Computed values

monoclinic KNaSiO₃ in P2₁, monoclinic
functional: DFT (r2SCAN)
ΔE_f: -2.53 eV/atom

tetragonal MgNi₄P₂ in P4₂/mnm, tetragonal
functional: DFT (r2SCAN)
ρ: 6.33 g cm⁻³
energy relative to competing phases: -2 meV atom⁻¹
crystal binding energy relative to isolated atoms: 4.44 eV/atom
total DOS at the Fermi energy: 0.46 per eV per atom

4H polytype of SiC containing 10^20.25 Al dopant atoms/cm³ after growth at 1900 °C in a 10^−1 bar hydrogen ambient with anion share 1
functional: VASP (PBEsol with hybrid band edges)
remark: hydrogen from H2 or its compound with the anion, whichever gives it the lower chemical potential
log₁₀(p/cm⁻³): 17.79
acceptor ionization energy: 0.354 eV
supersaturation expressed as a chemical potential difference: 0.198 eV

cubic Na₃OI in Pm-3m, cubic
functional: r2SCAN+rVV10
calculated band gap E_g: 2.86 eV

cubic OsAl in Pm-3m, cubic, (111)-oriented surface
functional: DFT (PBE)
specific surface energy: 2.46 J/m2

cubic Ca₃PtN in Pm-3m, cubic
functional: r2SCAN+rVV10
ρ: 5.22 g cm⁻³
energy relative to competing phases: 64 meV atom⁻¹
crystal binding energy relative to isolated atoms: 4.38 eV/atom
total DOS at the Fermi energy: 0.48 per eV per atom

scheelite-type samarium orthovanadate, (112)-oriented surface
functional: DFT (r2SCAN)
specific surface energy: 1.03 J/m2

orthorhombic SrNiGa₂ in Cmcm, orthorhombic, (010)-oriented surface, no spin
functional: DFT (r2SCAN)
specific surface energy: 0.82 J/m2

diamond C(111):H surface (ε = −1%)
functional: VASP (PBE)
reaction energy for surface grafting: 0.000 eV per site
E_vac − E_CBM: -0.958 eV

DySiTe3 in P-31m
functional: DFT (r2SCAN)
volume: 33.5 A^3/atom

BN in P-6m2
functional: r2SCAN+D4
volume: 8.9 A^3/atom
measured: BN (F-43m): volume 5.91 Å³/atom (diffraction)

tetragonal La₂Tl in I4/mmm, tetragonal, (001)-oriented surface
functional: DFT (PBE)
specific surface energy: 0.54 J/m2